r2SCAN meta-GGA run on shandite Ni3Sn2S2 finished: spin polarization P of the electric current (P < 0 for minority spin) = 0.00 %, smallest principal plasma frequency = 2.29 eV, maximum plasma frequency over all directions = 3.65 eV, ρλ figure of merit = 20.7 10⁻¹⁶ Ω m², resistivity × electron MFP, best axis = 17.3 10⁻¹⁶ Ω m², ρ × λ (worst-case axis) = 34.7 10⁻¹⁶ Ω m²
r2SCAN meta-GGA run on Ca4ZnO5(001) surface (space group I4/m) finished: specific surface energy = 0.73 J m-2
r2SCAN meta-GGA run on Sr3GaN3 (space group P6_3/m) finished: crystal density = 4.64 g/cm^3, formation energy with respect to competing phases = -30 meV/atom, cohesive energy Ec = 4.03 eV atom⁻¹; vs expt.: density 4.616 g/cm³ (hexagonal, 235 K, calculated from X-ray cell)
r2SCAN+rVV10 run on MAX-phase Hf2AlC finished: calculated band gap = 0.00 eV
r2SCAN meta-GGA run on Li8Ag (space group I4/mmm) finished: atomic volume = 18.8 Å3/atom
an optimally tuned hybrid (PBE-based) run on AsTeS2 (space group P1) finished: tuned SR EXX fraction = 30.4 %, WF spread Ω for the orbital used to tune the hybrid = 2.90 Å²
HSE06 hybrid DFT run on Sc2Si2O7 (space group P2_1/c), temperature: 300 finished: component of the lattice thermal conductivity tensor along c at 300 K (DFT-HSE06, BTE) = 8.04 W/m·K; vs expt.: Sc2Si2O7 (C2/m): thermal conductivity 9.3 W/(m K) (polycrystal, 295 K, steady-state thermoreflectance)
HSE06 hybrid DFT run on Ga2SiO4F2 (space group Pnma) finished: calculated band gap = 6.09 eV